[MACE-MPA-0 (machine-learned potential)] orthorhombic ordered Zr0.75Ti0.25O2 in C222: volume = 14.2 Å³/atom
[DFT-PBE] B2 PtAl in Pm-3m, -0.75% biaxial strain in the (001) plane: volume = 14.7 Å³/atom
[DFT-r2SCAN] gamma-Ca2SiO4 in Pnma, -4.5% biaxial strain in the (001) plane: longest distance from Si to its first shell of neighbours = 1.648 Å, strain normal to the (001) plane = 3.433 %
[PBE+D3(BJ)] hexagonal ScB3N4 in P-6m2: density = 2.624 g/cm³, mean distance to the nearest neighbour = 1.645 Å, lattice constant a = 2.849 Å, lattice constant c = 12.01 Å, mean distance from the Sc site to its 3 nearest neighbours = 1.645 Å
[LDA (VWN)] tetragonal KMnF3 in P4/mmm, on the lattice of KFeF3: net moment = 0.00 μB/atom
[PET-OMAD-S (machine-learned potential)] zinc-blende AlAs in F-43m, -4.5% biaxial strain in the (110) plane, other dimensions held: energy relative to the unstrained cell = 52.13 meV/atom, mean in-plane stress, positive in tension = -8.882 GPa
[DFT-PBE] orthorhombic Bi2WO6 in Cmce, +1% uniaxial strain along [001] (remark: doubtful): hole mass (harmonic mean over directions) = 1.605 m_e
[PBE+D4] rhombohedral GaBP2 in R3m: elastic constant C13 = 46.61 GPa, elastic constant C33 = 286.2 GPa, elastic constant C44 = 78.04 GPa, Poisson's ratio (Hill average) = 0.193, Vickers hardness (empirical estimate) = 12.63 GPa, longitudinal speed of sound in a polycrystal = 7.616 km/s
[vdW-DF-cx] tetragonal Pb2ScNbO6 in P4/mmm, on the lattice of Ca2ScNbO6: calculated smallest direct gap = 1.248 eV; vs observed: unstrained Pb2ScNbO6 (alloy, Pm-3m): band gap 3.2 eV (optical absorption edge)
[optB88-vdW] NiAs-type NiBi, -2% uniaxial strain along [0001]: calculated band gap = 0.00 eV; vs observed: unstrained NiBi (B8_1, P63/mmc): band gap 0 eV (a metal, no gap)
[DFT-PBEsol] tetragonal ordered PbZr0.5Ti0.5O3 in P4/mmm, at 1.5 GPa: change in volume = -0.832 %
[DFT (LDA)] rhombohedral Ge2Hf3C3Sn2 in R3m: density = 8.574 g/cm³, mean distance to the nearest neighbour = 2.281 Å, lattice constant a = 3.473 Å, lattice constant c = 53.08 Å, mean distance from the Hf site to its first shell of neighbours = 2.120 Å
[DFT-PBEsol] hexagonal TaP in P-6m2, on the lattice of MoP: density of states at the Fermi level = 0.148 states/eV per atom
[MACE-MPA-0+D3(BJ) (machine-learned potential)] rhombohedral ordered Mg0.5Zn0.5GeO3 in R3: volume = 10.0 Å³/atom
[DFT-PBEsol] monoclinic Pt3CoSi4 in P21/m, +3% biaxial strain in the (010) plane: lattice constant a = 5.551 Å, lattice constant b = 3.391 Å, lattice constant c = 12.15 Å, density = 10.98 g/cm³, mean distance to the nearest neighbour = 2.377 Å, shortest distance from Si to its first shell of neighbours = 2.326 Å
[MS2] SbVN2Cl2, two-dimensional (2D) nanosheet, +1.6% biaxial strain in its plane: density of states within about 0.2 eV of the Fermi level = 0.336 states/eV per atom